We ran DFT-PBEsol on Al5C3N (space group P63/mmc) (-2% uniaxial strain along [0001]) (remark: without LO-TO splitting) and found that its top zone-centre optical mode is 874 1/cm. Measurements on unstrained Al5C3N (P63mc) find a highest zone-centre phonon of 855 cm⁻¹ (powder, Raman backscattering).
When Hg3Se2Te (space group No. 186) is calculated with Stillinger-Weber (force field) (remark: without LO-TO splitting), the top zone-centre optical mode is 210 1/cm.
When LaSc2BiO6 (space group R3) is calculated with DFT-PBEsol (remark: without LO-TO splitting), the top zone-centre optical mode is 665 1/cm.
When ordered Hf0.5Ti0.5O2 (space group No. 113) is calculated with DFT-PBE (remark: without LO-TO splitting), the top zone-centre optical mode is 777 1/cm.